Task: estimate the MACE-MPA-0 (machine-learned potential) result for HfSiO4 (F-43m).
Answer: mean atomic volume 23.4 Å3/atom
When HfSiO4 (I41/amd) is measured, the volume is 10.73 Å³/atom (diffraction).

Task: estimate the GGA-PBEsol result for NbAs (I41md) (+2% (110) biaxial strain).
Answer: mean atomic volume 17.7 Å3/atom
Experimentally, unstrained NbAs (I41md) has a volume of 17.39 Å³/atom (diffraction).

Task: estimate the GGA-PBE result for In2SiO5 (Pnma).
Answer: mean atomic volume 13.8 Å3/atom

Task: estimate the SevenNet-0 (machine-learned potential) result for fcc Cu.
Answer: mean atomic volume 11.8 Å3/atom
When Cu (Fm-3m) is measured, the volume is 11.81 Å³/atom (diffraction).

Task: estimate the SevenNet-0 (machine-learned potential) result for Fe5Ti3 (Im-3m) (-3% (001) biaxial strain).
Answer: mean atomic volume 12.3 Å3/atom

Q: What does GFN1-xTB (tight binding) give for Al2Ga5SbAs6 (R3m) (under 4 GPa)?
A: The mean atomic volume is 22.6 Å3/atom.

Task: estimate the MACE-MPA-0 (machine-learned potential) result for LaB6 (Pm-3m).
Answer: mean atomic volume 10.4 Å3/atom
Experimentally, it has a volume of 10.26 Å³/atom (diffraction).

Task: estimate the GGA-PBEsol result for tetragonal TiPbO3 (P4mm) (-2% (001) biaxial strain).
Answer: mean atomic volume 13.0 Å3/atom
Experimentally, unstrained TiPbO3 (P4mm) has a volume of 12.63 Å³/atom (diffraction).

Task: estimate the LDA result for Pb3ZrTi2O9 (Pmm2).
Answer: mean atomic volume 12.9 Å3/atom

Task: estimate the GGA-PBEsol result for wurtzite GaN (+3% (11-20) biaxial strain).
Answer: mean atomic volume 12.0 Å3/atom
When unstrained GaN (P63mc) is measured, the volume is 11.52 Å³/atom (diffraction).

Task: estimate the GGA-PBE result for Tl2InGaSe4 (I-42m) (+4.5% uniaxial strain along [001]).
Answer: mean atomic volume 29.5 Å3/atom

Q: What does Stillinger-Weber (force field) give for Cd5S4Se (R3m) (-0.8% (10-10) biaxial strain)?
A: The mean atomic volume is 25.1 Å3/atom.

Q: What does SevenNet-0 (machine-learned potential) give for Mg6N2PSb (P4/mmm)?
A: The mean atomic volume is 15.7 Å3/atom.

Task: estimate the revPBE result for InBP2 (P-4m2).
Answer: mean atomic volume 18.6 Å3/atom

Q: What does MACE-MPA-0 (machine-learned potential) give for PdNiGe (P4/nmm)?
A: The mean atomic volume is 14.0 Å3/atom.

Q: What does GFN1-xTB (tight binding) give for NbWS2Se2 (P3m1)?
A: The mean atomic volume is 17.6 Å3/atom.

Q: What does GGA-PBEsol give for TiVO4 (Cmmm)?
A: The mean atomic volume is 10.0 Å3/atom.

Q: What does LDA give for V3PdCu3In (P4mm)?
A: The mean atomic volume is 13.2 Å3/atom.

Task: estimate the rigid-ion Morse (force field) result for GeSi2O6 (C222) (-0.75% (001) biaxial strain).
Answer: mean atomic volume 14.8 Å3/atom

Q: What does MACE-MPA-0 (machine-learned potential) give for TaRu3 (Pm-3m)?
A: The mean atomic volume is 15.0 Å3/atom.

Task: estimate the GGA-PBE result for ZnW6SiSe6 (P-6).
Answer: mean atomic volume 19.6 Å3/atom

Task: estimate the MACE-MPA-0 (machine-learned potential) result for InScN2 (R-3m) (uniaxial strain ∥ [0001]: -1.5%).
Answer: mean atomic volume 12.0 Å3/atom

Q: What does SevenNet-l3i5 (machine-learned potential) give for Mg2SrN2 (P4mm) (uniaxial strain ∥ [100]: -1.5%)?
A: The mean atomic volume is 16.7 Å3/atom.

Task: estimate the GGA-PBEsol result for FeNi3 (Pmmn).
Answer: mean atomic volume 10.6 Å3/atom
In experiments on FeNi3 (Pm-3m), the volume is 11.14 Å³/atom (diffraction).

Q: What does MACE-MPA-0 (machine-learned potential) give for Ti3NbO8 (Pmm2) (+2.4% (010) biaxial strain)?
A: The mean atomic volume is 18.5 Å3/atom.

Task: estimate the GGA-PBE result for HgGeN2 (P3m1).
Answer: mean atomic volume 14.7 Å3/atom

Q: What does MACE-MPA-0+D3(BJ) (machine-learned potential) give for 1T-HfS2 (P-3m1)?
A: The mean atomic volume is 21.6 Å3/atom.

Task: estimate the PET-OMat-S (machine-learned potential) result for Cu3Co2Ni3 (P-4m2).
Answer: mean atomic volume 11.2 Å3/atom

Task: estimate the MACE-MPA-0 (machine-learned potential) result for InCl (Cmcm).
Answer: mean atomic volume 31.6 Å3/atom
In the lab, InCl (P213) shows a volume of 29.56 Å³/atom (diffraction).

Task: estimate the PET-OMAD-S (machine-learned potential) result for Cd2BaSb2 (P-3m1).
Answer: mean atomic volume 31.4 Å3/atom

Task: estimate the GGA-PBEsol result for rock-salt SrS (Fm-3m) (+1.2% biaxial strain in the (110) plane).
Answer: mean atomic volume 27.1 Å3/atom
As measured, unstrained SrS (Fm-3m) has a volume of 27.14 Å³/atom (diffraction).

Q: What does LDA give for Cu2O (Pn-3m)?
A: The mean atomic volume is 12.2 Å3/atom.
In the lab, it shows a volume of 12.96 Å³/atom (diffraction).